| compound | symmetry | method | result | measured |
|---|---|---|---|---|
| monoclinic VMgCsI₆ | #5 | r2SCAN+U+rVV10 | hole mass (along a) 0.86 m_e; hole mass (along b) 3.5 m_e; hole mass (along c) 41 m_e | - |
| monoclinic ZnPdCa₃ | #11 | r²SCAN | width of hyperbolic range 0.00 eV; mean interband ε2 from 800 to 2500 nm 37 | - |
| hexagonal Sn₃CuZr₅ | #193 | r²SCAN | states at the Fermi level per eV per atom of its element (Zr 4d) 1.15; states at the Fermi level per eV per atom of its element (Cu 3d) 0.11; states at the Fermi level per eV per atom of its element (Sn 5s) 0.012; states at the Fermi level per eV per atom of its element (Sn 5p) 0.11 | - |
| Cs3LaNp2Se6 | C2/m | r2SCAN+rVV10 | site moments (Np) 3.74 μB | - |
| orthorhombic La₄As₃Se | #47 | r2SCAN+rVV10 | nearest neighbours (La–As) 3.03 Å; nearest neighbours (La–Se) 3.07 Å | - |
| monoclinic Cu₃Pd₄Ge₂ | #12 | r²SCAN | permittivity at 633 nm (ε1) -7.1; permittivity at 633 nm (ε2) 11 | - |
| tetragonal AlCo₃ | #123 | HSE | calculated band gap 0.00 eV | - |
| triclinic Nb₂SiTe₄ | #2 | HSE | calculated least direct gap 0.63 eV; calculated band gap with spin-orbit coupling 0.35 eV; calculated least direct gap with spin-orbit coupling 0.60 eV | Nb2SiTe4 (monoclinic layered, P21/c): band gap 0.3 eV (single crystal, 77 K, ARPES) |